Computed values

1T-HfS2 in P-3m1, +1.12% shear strain between [1-100] and [0001] by LAK (remark: doubtful) → me* 0.61 m₀
RbLaHf2O6 in No. 123 by GGA-PBE (remark: doubtful) → me* 1.10 m₀
Sr2CaMoO6 in No. 225, P = 4.5 GPa by GGA-PBEsol → me* 0.83 m₀
TiSiO4 in C2221 by r²SCAN+rVV10 (remark: doubtful) → me* 7.18 m₀
Ga3AlO6 in No. 8, +1% axial strain in the [010] direction by GGA-PBEsol → me* 0.27 m₀
LaBiAl2O6 in No. 121 by r²SCAN → me* 0.31 m₀
AgCu2Al3O6 in No. 12, under biaxial strain of -1% in the (001) plane by GGA-PBEsol → me* 0.63 m₀
Mg3HgS2Se2 in No. 25 by GGA-PBE → me* 0.20 m₀
In2AlAs3 in No. 6 by GGA-PBE (remark: doubtful: the gap is so narrow that the bands may be inverted) → me* 0.03 m₀
Sc2InAlN4 in No. 8, P = 10 GPa by r²SCAN+D3(BJ) → me* 0.53 m₀
LiCuCl2 in No. 166, P = 12 GPa by GGA-PBE → me* 0.41 m₀
GaAlB2N4 in Amm2, +2% uniaxial strain along [100], other dimensions held by GGA-PBEsol (remark: doubtful) → me* 0.47 m₀
Sc2InGa3N6 in Pm, +1% biaxial strain in the (001) plane by GGA-PBEsol (remark: doubtful: the gap is so narrow that the bands may be inverted) → me* 0.21 m₀
Y2HfTiO7 in No. 8 by r²SCAN → me* 2.44 m₀
Cs5AgSe3 in P-62m by GGA-PBE → me* 0.31 m₀
Ge2SiCN4O2 in P1 by LDA → me* 0.60 m₀
WMoSe4 in P-6m2, -1% biaxial strain in the (0001) plane by GFN1-xTB (tight binding) → me* 0.72 m₀
Sb4S4BrI3 in No. 6, +1% axial strain in the [001] direction by PBE+D3 → me* 0.34 m₀
ScNaF4 in No. 166, +2.4% axial strain in the [0001] direction by GLLB-SC (remark: doubtful) → me* 9.27 m₀
Sn2InTaO6 in P4/mmm by GGA-PBE → me* 0.26 m₀
alpha-B6O, +0.8% axial strain in the [1-100] direction by r²SCAN+rVV10 → me* 0.33 m₀
cubic SrTiO3 in Pm-3m, at 2 GPa by GGA-PBEsol → me* 0.53 m₀ [measured: SrTiO3 (Pm-3m): electron mass = 1.5 mₑ (a cyclotron mass, at a low temperature, by quantum oscillations, on electron-doped single crystals)]
ScGaN2 in No. 10, constrained to the ScInN2 lattice by r²SCAN → me* 0.56 m₀
Sn2S3Se in No. 156, under biaxial strain of -1% in the (0001) plane by PBE+D3(BJ) (remark: doubtful: the gap is so narrow that the bands may be inverted) → me* 0.33 m₀